1. rhombohedral gold silver iodide AuAgI$_{2}$ (R3m): PET-OMat-S (machine-learned potential) (remark: without LO-TO splitting) ω$_{max}$(Γ) 110 cm-1
2. zinc-blende SiC, +1% biaxial strain parallel to (001): EDIP (force field) (remark: without LO-TO splitting) ω$_{max}$(Γ) 1103 cm-1 [measured: unstrained SiC (3C (zinc blende), F-43m): highest zone-centre phonon 797.5 cm⁻¹ (292 K, FTIR reflectance)]